As measured, C4S6 (P21/c) has a = 5.805 Å (293 K, X-ray diffraction, on the paper's own axes). According to HSE06+D3, C4S6 (space group #14) (-2% isotropic strain within the (010) plane) has a lattice constant a of 5.851 Å, a lattice constant b of 6.890 Å, a lattice constant c of 10.54 Å, a density of 1.966 g/cm³, a mean distance to the nearest neighbour of 1.615 Å and a shortest distance from S to its first shell of neighbours of 1.640 Å.